Calculated properties

crystal; space group; case; functional; calculated band gap [eV]; experiment
HfTiCu; -; (110) film, about 11 Å thick, with Au for the outermost Cu; HSE06; 0.00; -
MoCo; Pmma, No. 51; -; r²SCAN; 0.00; -
Na₂SeS; P6₃mc, No. 186; -; PBEsol+D3; 0.74; -
Rh₅Zn₄Si; P4/mmm, No. 123; -; HSE06; 0.00; -
BaHAt; P4/nmm; (100) surface, 14.2 Å film; HSEsol; 3.55; -
Fe₂AlSi(110) surface; P4/mmm, No. 123; 11.8 Å thick; LDA; 0.00; -
BaAgF₅(001) surface; P1̄, No. 2; 7.6 Å thick; r2SCAN+D3(BJ)-ATM; 1.98; -
Zr2Co2Al; P4/mbm; -; SOGGA; 0.00; -
Ni3Sn; P63/mmc; (10-10) surface, 4.5 Å film; HSE06; 0.00; bulk Ni3Sn (P63/mmc): band gap = 0 eV (a metal, no gap)
Y₂Au₂Zn₂Hg; C2/m, No. 12; -; HSE12; 0.00; -
MnPdS2; R-3m; (10-10) surface, 4.5 Å film; HISS; 0.00; -
Mg₂HgHf₃Ti₃Ag₃; Cmm2, No. 35; -; WC; 0.00; -
Ti3N; R-3c; (10-10) surface, 7.3 Å film; HSE06; 0.00; -
Sc₅Fe(100) surface; C2/m, No. 12; 15.3 Å thick; MS-PBEl; 0.00; -
Mn₂Fe₅Al(100) surface; I4/mmm, No. 139; 9.7 Å thick; HSE06; 0.00; -
Ta2Mo4RuIr; Pmmm; -; HSE06; 0.00; -
V3WRu2; Cmmm; (010) surface, 6.4 Å film; HSEsol; 0.00; -
Y₂Ge₃N₄O₃(100) surface; P4̄2₁m, No. 113; 7.8 Å thick; r2SCAN+D3(BJ); 1.12; -
Cu₂HgIn₂S₅(010) surface; Cm, No. 8; 3.9 Å thick; HSE06; 1.85; -
HfTa₂SnSe₈; P2/m, No. 10; isolated sheet, thickness of 2 layers; rVV10; 0.00; -
Sc₂Pd₂Sn(100) surface; P4/mbm, No. 127; 7.5 Å thick; HSE06; 0.00; -
Ni3In4; C2/m; (110) surface, 7.8 Å film; HSE06; 0.00; -
BaGa2Si2; Cmcm; (110) surface, 11.9 Å film; HSE06; 0.00; -
Hf4NbS10; C2/m; sheet, 1 layer; HSE06+D3(BJ); 0.00; -
LiVSi2O6; C2/c; (110) surface, 12.5 Å film; HSE06; 2.54; -
TaMo2; Fd-3m; -; HSE06; 0.00; -
Pd₈AuSn₂; Immm, No. 71; -; HSE06; 0.00; -
Ta₂VRu₅(100) surface; Pbam, No. 55; 13.3 Å thick; PBEsol; 0.00; -
MoPt₂Cu(110) surface; P4/mmm, No. 123; 7.8 Å thick; r2SCAN+SOC; 0.00; -
Ti₂Ni(100) surface; I4/mmm, No. 139; 13.4 Å thick; HSE06; 0.00; -
Li3LaAs2; -; (10-10) film, about 11 Å thick, with Ag for the outermost Li; HSE06; 0.62; -
FeZn₂(001) surface; Cmcm, No. 63; 8.4 Å thick; HSE06; 0.00; -